First-principles data

With GW (G₀W₀@r²SCAN), we obtain for HgCdTe2 (P2_1/c, #14) a calculated widest DOS gap near the Fermi level EF of 1.360 eV and a calculated E_LUMO − E_HOMO of 1.360 eV.

With hybrid DFT (HSE06), we obtain for Y_{Mg} in rocksaline MoMgN2 (1 out of 8) (remark: doubtful) a calculated widest DOS gap near the Fermi level EF of 0.845 eV, a total magnetic moment per cell of 0.500 μ_B and a maximum local spin moment of 0.149 μ_B.

Calculations on V_{P}^× in BaLiP (P-6m2, #187) (periodic cell with 54 atoms) with hybrid DFT (HSE06) (remark: doubtful) yield a calculated widest DOS gap near the Fermi level EF of 0.758 eV.

With DFT (r2SCAN), we obtain for C substituting for S in InS (Pnnm) (12.5% C) a calculated widest DOS gap near the Fermi level EF of 1.477 eV and a calculated E_LUMO − E_HOMO of 0.223 eV. Experimentally, undoped InS (orthorhombic, Pnnm) has a band gap of 1.9 eV.

Calculations on Na_{K} in AcKCl4 (P4/mmm, #123) (12.5% Na doping) with HISS yield a calculated widest DOS gap near the Fermi level EF of 6.432 eV and a calculated E_LUMO − E_HOMO of 6.432 eV.

With DFT (PBEsol), we obtain for N substituting for O in HfO2 (Pbcn) (1 in 16) a calculated widest DOS gap near the Fermi level EF of 3.279 eV and a calculated E_LUMO − E_HOMO of 0.717 eV. Experimentally, undoped HfO2 (phase not stated) has a band gap of 5.8 eV.

Calculations on delafossite CuGaO2 (R-3m) with r²SCAN+SOC yield a calculated widest DOS gap near the Fermi level EF of 1.309 eV and a calculated E_LUMO − E_HOMO of 1.309 eV. When it is measured, the band gap is 2.55 eV (powder, optical absorption).

Calculations on RuSc2LiO6 (P2_1/c, #14) with MS-PBEl (remark: not the ground state) yield a calculated widest DOS gap near the Fermi level EF of 0.547 eV and a calculated E_LUMO − E_HOMO of 0.547 eV.

With TASK, we obtain for Zr3HfS7Se (P3m1, #156) a calculated widest DOS gap near the Fermi level EF of 1.211 eV and a calculated E_LUMO − E_HOMO of 1.211 eV.

With DFT (PBEsol), we obtain for NbSi7N8O4 (P1, #1) (middle dopant–dopant configuration) a calculated widest DOS gap near the Fermi level EF of 2.695 eV and a calculated E_LUMO − E_HOMO of 0.365 eV.

Calculations on Se_{i}^× in Re2SeTe3 (P-1, #2) (periodic cell with 36 atoms) with hybrid DFT (HSE06) yield a calculated widest DOS gap near the Fermi level EF of 0.890 eV and a calculated E_LUMO − E_HOMO of 0.890 eV.

With PBE0, we obtain for Te substituting for S in zinc-blende CdS (F-43m) (1 in 16) a calculated widest DOS gap near the Fermi level EF of 2.598 eV and a calculated E_LUMO − E_HOMO of 2.598 eV. Experimentally, undoped CdS (sphalerite, F-43m) has a band gap of 2.42 eV (298 K).

With hybrid DFT (HSE06), we obtain for v_{Au}^× in VAu3Se4 (P-43m, #215) (periodic cell with 32 atoms) (remark: doubtful: the run may have ended in a false, metastable or unconverged electronic or spin state) a calculated widest DOS gap near the Fermi level EF of 1.118 eV and a calculated E_LUMO − E_HOMO of 0.000 eV.

With r²SCANh, we obtain for S_{Cl} (site 3 of 3) in Zn2Cl3Br (Pmm2, #25) (1 out of 12) a calculated widest DOS gap near the Fermi level EF of 2.421 eV, a calculated E_LUMO − E_HOMO of 1.905 eV, a total magnetic moment per cell of 1 μ_B and a maximum local spin moment of 0.635 μ_B.

Calculations on Ni_{Cu} (site 1 of 3) in Ga3Cu3Se2Te4 (C2, #5) (1 out of 6) with HISS yield a calculated widest DOS gap near the Fermi level EF of 1.690 eV, a calculated E_LUMO − E_HOMO of 1.690 eV, a total magnetic moment per cell of 1 μ_B and a maximum local spin moment of 0.949 μ_B.

Calculations on Bi2MnMgS4Br2 (C2/m, #12) with B3PW91 (remark: not the ground state) yield a calculated widest DOS gap near the Fermi level EF of 2.631 eV, a calculated E_LUMO − E_HOMO of 2.631 eV and a maximum local spin moment of 4.487 μ_B.